DFT results

## rhombohedral Na1 Se2 Y1 (space group R-3m)
an estimate of Ce³⁺'s light (PBEsol ΔSCF and a learned potential's force constants) results
estimated Stokes shift of the Ce³⁺ emission: 0.19 eV
estimated bandwidth of each component of the Ce³⁺ emission doublet at 300 K: 167 meV

## hexagonal Ga4 Li1 Pu1 (space group P-6m2)
r²SCAN+rVV10 results
formation energy per atom: -0.47 eV atom⁻¹

## CaGeO3 wollastonite (space group P-1)
an optimally tuned hybrid with spin-orbit coupling results
calculated electronic band gap: 6.97 eV

## orthorhombic Hg1 S4 Zn3 (space group Pmn21), Sb_S
r²SCAN, against HSE06's band edges results
donor energy level below the bottom of the conduction band: 1.70 eV
acceptor level above the VBM: 1.16 eV
depth of the deepest CTL from the closest band edge: 1.16 eV

## diopside-type CaMgGe2O6
r²SCAN results
D_calc: 4.28 g/cm3
energy above the convex hull of competing phases: -18 meV/atom
atomization energy per atom: 5.32 eV atom⁻¹

## triclinic Ag1 In16 Nb15 O48 (space group P1)
r²SCAN+rVV10 results
calculated electronic band gap: 0.00 eV

## hexagonal Sn1 Ti6 Zn1 (space group P-6m2), (30-31) face
GGA-PBEsol results
E_surf: 1.97 J m-2

## monoclinic In36 Ru1 Se18 Te17 (space group Cm)
r²SCAN+rVV10 results
cell volume per atom: 31.8 A^3/atom

## monoclinic Ir3 O10 Sr4 (space group P21/c)
r²SCAN results
D_calc: 7.82 g/cm3
energy above the convex hull of competing phases: 22 meV/atom
atomization energy per atom: 5.32 eV atom⁻¹
density of states at the Fermi energy: 0.27 per eV per atom

## NbS3-I, Nb_i
the study of a defect in HSE06 (with r²SCAN+rVV10's lattice and size correction) results
HSE06 donor charge transition level below the conduction band minimum: 0.60 eV
HSE06 defect acceptor level above the VBM: 0.54 eV
deepest defect level from the nearest band edge (HSE06): 0.54 eV

## monoclinic B3 O6 Sb1 (space group C2)
G₀W₀@r²SCAN results
one-shot GW band gap: 6.44 eV

## CaZr7Ta8C16 (space group P-1)
r²SCAN results
cell volume per atom: 12.1 A^3/atom